We ran PW91 on Au2Ge2Te5 in P-3m1 and found that its theoretical band gap is 0.00 eV.
We ran LAK on NbTi2W3N6 in P3m1 and found that its N(E) within ~0.4 eV of EF is 0.390 states/eV per atom.
We ran SevenNet-0 (machine-learned potential) on MnCoNi6 in P4/mmm and found that its lowest zone-center optical phonon frequency (negative if imaginary) is 132.3 cm-1.
When Mn4CrSbO8 in C2 is calculated with PBE+U, the heat of formation is -2.08 eV atom⁻¹.
We ran PET-MAD-S 1.6 (machine-learned potential) on spinel Zr3N4 and found that its cell volume per atom is 13.6 Å3/atom. In the lab, Zr3N4 (I-43d) shows a volume of 10.94 Å³/atom (diffraction).
When TaMo3C4 in Cmmm (same cell size and shape as TaNb3C4) is calculated with GGA-PBE, the theoretical band gap is 0.00 eV.
When Pb5SnS4Se2 in C2/m (+1.5% strain applied along the [010] axis) is calculated with GGA-PBE (remark: doubtful: the gap is so narrow that the bands may be inverted), the electron effective mass is 0.13 m_e.
We ran PET-OMat-S+D3(BJ) (machine-learned potential) on ordered Cd2MnSe1.5Te1.5 in Pm (-1.2% (001) biaxial strain) and found that its cell volume per atom is 29.7 Å3/atom.